We ran r2SCAN meta-GGA on LuAsSe (P4/nmm) and found that its V/N is 21 Å³ per atom.
When Hf2Os2Ir4B (Imm2) is calculated with r2SCAN meta-GGA, the V/N is 14 Å³ per atom.
We ran r2SCAN+U on Rb4ScCr2F12 (I41md) and found that its V/N is 16 Å³ per atom.
When BaMn2PuO6 (P4/mmm) is calculated with r2SCAN+U, the V/N is 12 Å³ per atom.
When TiMnH7 (R3m) is calculated with GGA-PBE, the V/N is 6 Å³ per atom.
We ran r2SCAN meta-GGA on SrCu3Sn4O12 (Im-3) and found that its V/N is 11 Å³ per atom.
When Tl2Zn2Pt3S6 (R-3m) is calculated with r2SCAN+rVV10, the V/N is 20 Å³ per atom.
When Bi2FeCrO6 (C2/m) is calculated with r2SCAN+U, the V/N is 14 Å³ per atom.
We ran r2SCAN meta-GGA on CaSe (F-43m) and found that its V/N is 35 Å³ per atom.
We ran r2SCAN meta-GGA on BaFeO(BO3) (P-6) and found that its V/N is 13 Å³ per atom.
We ran r2SCAN meta-GGA on Sr2FeH5 (I4/mmm) and found that its V/N is 13 Å³ per atom.
When Re2Be2C3 (P63/mmc) is calculated with r2SCAN meta-GGA, the V/N is 9 Å³ per atom.
When NiMo2S4 (P-1) is calculated with r2SCAN meta-GGA, the V/N is 16 Å³ per atom.
We ran r2SCAN meta-GGA on Rh3Be4 (I4/mmm) and found that its V/N is 10 Å³ per atom.
When SrMn2O4 (P-1) is calculated with r2SCAN+U+rVV10, the V/N is 13 Å³ per atom.
When NaPrCr2O6 (Cmmm) is calculated with r2SCAN meta-GGA, the V/N is 11 Å³ per atom.
Experimentally, SrSnO3 (Pnma) has a volume of 13.07 Å³/atom (diffraction). When tetragonal SrSnO3 (I4/mcm) is calculated with r2SCAN meta-GGA, the V/N is 13 Å³ per atom.
When GdRu4Sn6 (I-42m) is calculated with r2SCAN meta-GGA, the V/N is 21 Å³ per atom.
We ran GGA-PBE on Sc3V2Ni15 (R-3m) and found that its V/N is 12 Å³ per atom.
When Pd2As2Se3 (Pmn21) is calculated with r2SCAN meta-GGA, the V/N is 25 Å³ per atom.
When Lu2ZrS4 (Cmmm) is calculated with r2SCAN meta-GGA, the V/N is 21 Å³ per atom.
We ran r2SCAN+rVV10 on Rb3TaS4 (I-43m) and found that its V/N is 32 Å³ per atom.
When Ba2BC2N2(CN) (Cm) is calculated with r2SCAN meta-GGA, the V/N is 18 Å³ per atom.
When Rb4Ni3PtF12 (P4/mmm) is calculated with r2SCAN+U, the V/N is 14 Å³ per atom.